{"compound": "ordered La2Se0.5S1.5Po", "space_group": "Cm, no. 8", "method": "PBEsol", "longitudinal speed of sound in a polycrystal [km/s]": 3.675, "transverse speed of sound in a polycrystal [km/s]": 1.885, "elastic Debye temperature [K]": 201.1}
{"compound": "NV4", "space_group": "Cmmm, no. 65", "method": "PBEsol", "remark": "doubtful: it relaxed to a cell whose proportions differ from the given one's by over 8%", "volume [Å³/atom]": 11.5}
{"compound": "stannite-type Cu2GeHgS4", "system": "-2.25% strain applied along the [110] axis", "method": "LDA", "volume [Å³/atom]": 18.8, "experiment": "unstrained Cu2GeHgS4 (I-42m): volume 19.84 Å³/atom (diffraction)"}
{"compound": "As2BaLiSc", "space_group": "I-4m2, no. 119", "method": "PBEsol", "remark": "doubtful", "static permittivity": 23.1}
{"compound": "Rb2LiIrI6", "space_group": "P-3m1", "system": "at 4 GPa", "method": "OFR2", "theoretical band gap [eV]": 1.15}
{"compound": "KNi2Se2", "space_group": "I4/mmm", "method": "r²SCAN", "resistivity times mean free path, ρλ (along c) [10⁻¹⁶ Ω m²]": 30.07}
{"compound": "Ga2PtRhTi2", "space_group": "P-6m2, no. 187", "method": "LDA (VWN)", "density of states within about 0.2 eV of the Fermi level [states/eV per atom]": 0.613}
{"compound": "AlMoNi2", "space_group": "P4/mmm, no. 123", "method": "SCAN+rVV10", "density of states within about 0.2 eV of the Fermi level [states/eV per atom]": 0.760, "mean Fermi velocity [10⁵ m/s]": 3.839}
{"compound": "Hf3Se6SnTe2", "space_group": "P2/m, no. 10", "method": "r²SCAN", "density of states within about 0.4 eV of the Fermi level [states/eV per atom]": 0.149}
{"compound": "ordered Sn0.125Ge0.75Si0.125", "space_group": "P3m1, no. 156", "method": "optB88-vdW", "lowest optical phonon at the zone centre (negative if imaginary) [cm⁻¹]": 42.13}
{"compound": "MoNb2Ni3Ti6", "space_group": "Cmmm, no. 65", "method": "BLYP", "remark": "doubtful: it includes the strain energy of another functional's geometry", "energy of mixing from Ti2NbNi and Ti2MoNi in the P4/mmm structure [meV/atom]": 5.635}
{"compound": "CoZrF6", "space_group": "R-3", "system": "at 3 GPa", "method": "HISS", "net moment [μB/atom]": 0.38}
{"compound": "La2NSn", "space_group": "R-3m, no. 166", "method": "PBEsol", "lowest optical phonon at the zone centre (negative if imaginary) [cm⁻¹]": 68.51}
{"compound": "GaNbZn2", "space_group": "P4/mmm, no. 123", "system": "-2.25% axial strain along [100] at fixed cross-section", "method": "PBEsol", "lowest optical phonon at the zone centre (negative if imaginary) [cm⁻¹]": 151.3}
{"compound": "Sr2YAgSe4", "space_group": "P2/m", "system": "at 2 GPa", "method": "HSE06", "theoretical smallest direct gap [eV]": 2.101}
{"compound": "BaGa2O6Pb", "space_group": "R-3, no. 148", "method": "HISS", "theoretical smallest direct gap [eV]": 4.918, "hole mass (harmonic mean over directions) [m_e]": 2.036, "shear modulus (Hill average) [GPa]": 47.34, "Young's modulus (Hill average) [GPa]": 124.4, "elastic constant C11 [GPa]": 244.9, "elastic constant C12 [GPa]": 101.4}